DFT results

CsLuSeTe in Pmm2 by DFT-PBE → cell parameter a 4.519 angstrom, b-axis lattice constant 4.808 angstrom, lattice parameter c 8.691 angstrom, density ρ 4.524 g/cm3, mean nearest-neighbour distance 2.965 angstrom
PbSb2O6-type CaSb$_{2}$O$_{6}$ by DFT-PBEsol → volume per atom 13.4 Å³/atom [observed: volume = 13.27 Å³/atom (294 K, diffraction)]
HfPtSi in F-43m, on the lattice of TiPtSi by GW (G0W0@PBEsol) → theoretical lowest direct band-gap energy E$_{dir}$ 2.833 eV
R-Nb$_{2}$O$_{5}$, +2% uniaxial strain along [100] by DFT-PBEsol → cell parameter a 13.13 angstrom, b-axis lattice constant 3.786 angstrom, lattice parameter c 3.941 angstrom, density ρ 4.508 g/cm3, mean nearest-neighbour distance 1.864 angstrom, minimum distance from Nb to its nearest neighbors 1.794 angstrom [observed: unstrained Nb2O5 (phase not stated): density = 4.55 g/cm³]
Fe$_{2}$ScIn$_{3}$S$_{8}$ in R-3m, -0.75% biaxial strain in the (0001) plane by SevenNet-l3i5 (machine-learned potential) → total energy per atom referenced to zero strain 0.787 meV per atom, avg. in-plane stress (+ = tension) -0.787 GPa
InGa$_{2}$AlP$_{4}$ in Cm by DFT-PBEsol → minimum distance from Al to its nearest neighbors 2.340 angstrom, d$_{max}$ from Al to its first coordination shell 2.411 angstrom
wurtzite AlP in P6$_{3}$mc, -3.6% biaxial strain in the (11-20) plane by DFT (r2SCAN) → electron band mass 0.33 m_e
BAlNAs in Pmc2$_{1}$ by DFT-PBEsol → volume per atom 12.4 Å³/atom
Hf$_{3}$NbO$_{8}$ in P-4m2 by DFT-PBEsol → density ρ 9.763 g/cm3, mean nearest-neighbour distance 2.055 angstrom, cell parameter a 3.553 angstrom, lattice parameter c 10.19 angstrom, avg. NN distance at the Nb site (4 neighbors) 2.039 angstrom
PdAl$_{2}$Sn$_{2}$ in P-3m1 by PET-OMat-S (machine-learned potential) → enthalpy of formation -0.19 eV per atom
fcc Ca in Fm-3m by DFT-PBEsol (remark: doubtful) → average Fermi velocity 3.537 10⁵ m/s
Fe$_{3}$GaO$_{6}$ in R3, -0.5% biaxial strain in the (0001) plane by mBJ → maximum spin magnetic moment on a single atom 4.085 μB